Calculated properties

compound & space group & experiment & theory & ΔE$_f$ [eV per atom] \\
\hline
orthorhombic Co$_2$NiSn$_3$ & No. 65 & - & DFT (r2SCAN) & -0.03 \\
rhombohedral TlZn$_2$RhSe$_4$ & No. 166 & - & DFT (r2SCAN) & -0.65 \\
orthorhombic Mg$_4$Se$_3$Br$_2$ & No. 43 & - & r²SCAN+rVV10 & -1.55 \\
SiTe2 & I-43m & - & r²SCAN+rVV10 & -0.01 \\
tetragonal Ni$_2$MnGa & No. 139 & Ni2MnGa (Fm-3m): formation enthalpy = -119 kJ/mol (give or take 0.04, by high-temperature direct reaction calorimetry) & DFT (r2SCAN) & -0.39 \\
monoclinic Mg$_3$Mn$_2$Ti$_5$N$_{10}$ & No. 8 & - & DFT (r2SCAN) & -1.44 \\
triclinic Hf$_3$Zr$_5$O$_{15}$ & No. 1 & - & DFT (r2SCAN) & -3.64 \\
Sr3Ge2Sb4 & P21/c & - & DFT (r2SCAN) & -0.77 \\